DFT results

1. Zr5C2As3 (R-3m): DFT (PBEsol) volumetric mass density 6.989 g cm⁻³, mean nearest-neighbor separation 2.505 angstrom, lattice parameter a 3.534 angstrom, unit-cell edge length c 46.45 angstrom, mean distance between the arsenic site and the 6 closest atoms 2.691 angstrom
2. ilmenite-type MnSnO3 (R-3): DFT (PBE) volumetric mass density 5.927 g cm⁻³, mean nearest-neighbor separation 2.086 angstrom, lattice parameter a 5.419 angstrom, unit-cell edge length c 14.65 angstrom, mean distance between the tin site and the 6 closest atoms 2.117 angstrom [observed: a = 5.359, c = 14.505 Å (diffraction)]